Calculated properties

perovskite-type LaRh3B by WC → mean density of states in a window of roughly ±0.2 eV centred on EF 0.737 states/eV per atom
ordered Cd0.5Hg0.5Te in P3m1, no. 156, +2.4% uniaxial strain parallel to [1-100] by PET-OMAD-S (machine-learned potential) → strain-induced change in total energy 2.108 meV/atom, σ (uniaxial, tension positive) 0.847 GPa
ordered Hg0.5Zn0.5S in P3m1, no. 156 by GW (G₀W₀@PBE) → calculated direct band gap 0.917 eV
HfNbC2 in R-3m by TPSS → mean density of states in a window of roughly ±0.2 eV centred on EF 0.320 states/eV per atom, mean Fermi velocity ⟨vF⟩ 6.327 10⁵ m/s
hexagonal diamond Sn in P63/mmc, no. 194 by AM05 (remark: doubtful) → mean density of states in a window of roughly ±0.2 eV centred on EF 0.043 states/eV per atom
CrFeV2O8 in C2/m, no. 12 by PBE+U → largest atomic spin magnetic moment 4.300 Bohr magnetons
Ge5SiN8 in R-3m, +2% biaxial strain in the (10-10) plane, other dimensions held by GGA-PBEsol → average nearest-neighbor distance 1.935 angstrom, shortest bond length from Ge to its first coordination sphere 1.909 angstrom, distance from Ge to its farthest first-shell neighbor 2.024 angstrom
trigonal LiNbO3 by SevenNet-0 (machine-learned potential) → E − E(R-3c) -31.74 meV/atom
ordered Al0.5Ga0.5P in Pmmn, no. 59 by GGA-PBEsol → calculated density 4.044 g/cm^3, average nearest-neighbor distance 2.516 angstrom, a-axis length 3.585 angstrom, b-axis lattice constant 5.038 angstrom, c-axis length 7.214 angstrom, ⟨dNN⟩ (Al site, 6-fold coordination) 2.516 angstrom
hexagonal La2O3 in P-3m1, no. 164, (0001)-plane biaxial strain: -2% by GGA-PBEsol → a-axis length 3.827 angstrom, c-axis length 6.191 angstrom, calculated density 6.892 g/cm^3, average nearest-neighbor distance 2.388 angstrom, shortest bond length from O to its first coordination sphere 2.315 angstrom, distance from O to its farthest first-shell neighbor 2.683 angstrom; vs experiment: unstrained La2O3 (P-3m1): density = 6.51 g/cm³ (theoretical full density); unstrained La2O3 (hexagonal, P-3m1): a = 3.937, c = 6.13 Å
trigonal Te by r2SCAN meta-GGA → directionally averaged hole effective mass (harmonic mean) 0.243 m_e; vs experiment: hole mass = 0.19 m_e (density-of-states)
SnPtS2Se2 in P-3m1 by PBE+D3(BJ) → a-axis length 3.692 angstrom, c-axis length 10.81 angstrom, calculated density 6.972 g/cm^3, average nearest-neighbor distance 2.556 angstrom
MgAg2SnS4 in I-4, no. 82 by r2SCAN meta-GGA → calculated energy gap 1.15 eV
Ruddlesden-Popper Ba2SnO4 in I4/mmm, +3% biaxial strain in the (110) plane, other dimensions held by GGA-PBEsol → average nearest-neighbor distance 2.279 angstrom, shortest bond length from Sn to its first coordination sphere 2.093 angstrom, distance from Sn to its farthest first-shell neighbor 2.108 angstrom
CdInTeSe in P4/mmm, no. 123, +4.5% uniaxial strain parallel to [110] by GGA-PBE → mean density of states in a window of roughly ±0.2 eV centred on EF 0.234 states/eV per atom, mean Fermi velocity ⟨vF⟩ 10.77 10⁵ m/s
OsSb2 in Pnnm, no. 58 by r2SCAN meta-GGA → calculated energy gap 0.49 eV; vs experiment: optical gap = 0.21 eV (at 298 K, by diffuse reflectance)
CoCu2Al in R-3m, no. 166 by GGA-PBEsol → mean density of states in a window of roughly ±0.2 eV centred on EF 0.674 states/eV per atom, mean Fermi velocity ⟨vF⟩ 3.569 10⁵ m/s, degree of spin polarisation around EF -44.46 %, largest atomic spin magnetic moment 1.596 Bohr magnetons
ZrCl3 in P63/mcm, no. 193, (10-10)-plane biaxial strain: -2.4% by PBE+D3(BJ) → calculated energy gap 0.00 eV
Re3Co3Pt2 in P-6m2, no. 187 by revTPSS → total magnetic moment per atom 0.42 μ_B/atom
In3AlP3As in P3m1, +1.5% uniaxial strain along [0001], other dimensions held by HSE06 hybrid DFT → calculated energy gap 1.23 eV
zinc-blende GaAs by MS2 → B0 74 GPa; vs experiment: bulk modulus = 75.5 GPa (300 K, adiabatic)
AgVO3 in Fd-3m, no. 227 by GGA-PBE → calculated density 5.544 g/cm^3, average nearest-neighbor distance 2.011 angstrom, a-axis length 9.970 angstrom, ⟨dNN⟩ (V site, 6-fold coordination) 1.873 angstrom; vs experiment: AgVO3 (orthorhombic): density = 5200 kg/m³
C15 ScAl2 in Fd-3m, no. 227, (001)-plane biaxial strain: +3% by GGA-PBEsol → lowest optical phonon frequency at Γ (imaginary shown as negative) 141.7 cm^-1
CoNiSi2 in P4mm, no. 99 by DFT-LDA → enthalpy of formation -0.57 eV atom⁻¹
Ta2O5 in Cmmm, no. 65, (001)-plane biaxial strain: +1.5% by GGA-PBE (remark: doubtful) → conduction-band effective mass 0.42 m_e
Cd2SSe in P4/mmm by SevenNet-0 (machine-learned potential) (remark: without LO-TO splitting) → highest phonon wavenumber at q = 0 (without LO–TO splitting) 167 cm^-1
LaHo3N4 in Pm-3m by GGA-PBEsol → volume per atom 15.1 Å³ per atom
Pb3HfZrTiO9 in P3m1, +2% biaxial strain in the (0001) plane by GGA-PBE → directionally averaged hole effective mass (harmonic mean) 0.737 m_e
TaCu in R-3m, no. 166, (0001)-plane biaxial strain: +0.75% by GGA-PBE → mean density of states in a window of roughly ±0.2 eV centred on EF 0.749 states/eV per atom, mean Fermi velocity ⟨vF⟩ 5.405 10⁵ m/s
Ga2NP in P3m1, +1.5% biaxial strain in the (0001) plane by GGA-PBE → a-axis length 3.608 angstrom, c-axis length 5.862 angstrom, calculated density 4.635 g/cm^3, average nearest-neighbor distance 2.101 angstrom, shortest bond length from N to its first coordination sphere 1.979 angstrom, distance from N to its farthest first-shell neighbor 2.154 angstrom
VOF in P21/c, +1% uniaxial strain along [001] by GGA-PBEsol → volume per atom 10.0 Å³ per atom
ordered Zn0.75Cd0.25S0.5Se0.25Te0.25 in Cm, no. 8, (001)-plane biaxial strain: +1% by PET-OMAD-S (machine-learned potential) → volume per atom 23.7 Å³ per atom